Cd4HgSe2Te3 (Imm2, #44) ((100)-plane biaxial strain: -1%) was studied in PBE, where its E_strain equals 1.274 meV atom⁻¹ and its mean in-plane stress (negative in compression) equals -0.611 GPa. Within B3LYP, GeSiO4 (P2_1, #4) ((001)-plane biaxial strain: +0.75%) is found to have a theoretical bandgap energy of 6.07 eV. MoAl2 (I4/mmm, #139) was studied in PBE (remark: doubtful: the cell is unstable against strain in DFT), where its C11 equals 105.0 GPa, its C12 equals 198.9 GPa, its C13 equals 105.4 GPa, its C33 equals 209.4 GPa and its C44 equals 81.82 GPa. Sr3AlAs3 (Cmce, #64) was studied in PBE, where its average volume per atom equals 29.3 A^3/atom. Experiment gives it a volume of 28.48 Å³/atom (200 K, diffraction). SiGe (C2/c, #15) was studied in HSE06@PBE, where its theoretical E_g (direct) equals 1.204 eV. ZnHgSeTe (Pmm2) (on the lattice of CdHgSeTe) was studied in PBE (remark: doubtful), where its isotropic shear modulus μ (Hill approximation) equals 15.95 GPa, its E_VRH equals 39.17 GPa, its isotropic Poisson ratio (VRH) equals 0.228, its polycrystalline P-wave velocity equals 2.775 km/s, its speed of sound (shear waves, polycrystal) equals 1.648 km/s and its Debye temperature from elastic constants equals 168.7 K. β-BiI (C2/m) (+3% uniaxial strain along [100]) was studied in GLLB-SC, where its theoretical bandgap energy equals 1.19 eV. As measured, BiI (C2/m) has a band gap of 0.12 eV (at 316 K, by angle-resolved photoemission, on a single crystal). GeSi2 (C2/m, #12) was studied in PBEsol, where its average volume per atom equals 21.0 A^3/atom. PbGeSSe (Pm) was studied in rev-vdW-DF2 (remark: doubtful: the gap is so narrow that the bands may be inverted), where its CBM effective mass equals 0.19 m₀. Within MACE-MPA-0 (machine-learned potential), Sr2FeO3F (P4/nmm) (+1% biaxial strain in the (001) plane, other dimensions held) is found to have an E_strain of 1.998 meV atom⁻¹ and a mean in-plane stress (negative in compression) of 2.136 GPa. Within rVV10+U, TiV2NbO8 (Pm) is found to have a DOS within ~0.4 eV of E_F of 0.216 states/eV per atom, a degree of spin polarisation around E_F of 69.16 % and a maximum site-projected spin moment of 1.464 μB. Within PBE, a freestanding sheet of HfVS4 is found to have a workfunction of 5.80 eV. Within GFN1-xTB (tight binding), Ni4GeSi3 (P2_1, #4) (remark: doubtful: it relaxed to a cell whose proportions differ from the given one's by over 8%) is found to have an isotropic shear modulus μ (Hill approximation) of 22.92 GPa, an E_VRH of 63.31 GPa, an isotropic Poisson ratio (VRH) of 0.381, a polycrystalline P-wave velocity of 4.506 km/s, a speed of sound (shear waves, polycrystal) of 1.973 km/s and a Debye temperature from elastic constants of 276.4 K. Within PBEsol, MgCu2-type SrAl2 is found to have a DOS within ~0.2 eV of E_F of 0.488 states/eV per atom, a polarization-averaged intraband plasma energy of 5.166 eV and a product of resistivity and electron mean free path, averaged over directions of 13.04 10⁻¹⁶ Ω m². Within LAK, Ti2NbN3 (I4/mmm, #139) is found to have a DOS within ~0.2 eV of E_F of 0.424 states/eV per atom. Cd2CrO4 (Fmmm, #69) was studied in PBEsol (remark: not the ground state; doubtful), where its DOS within ~0.4 eV of E_F equals 0.406 states/eV per atom.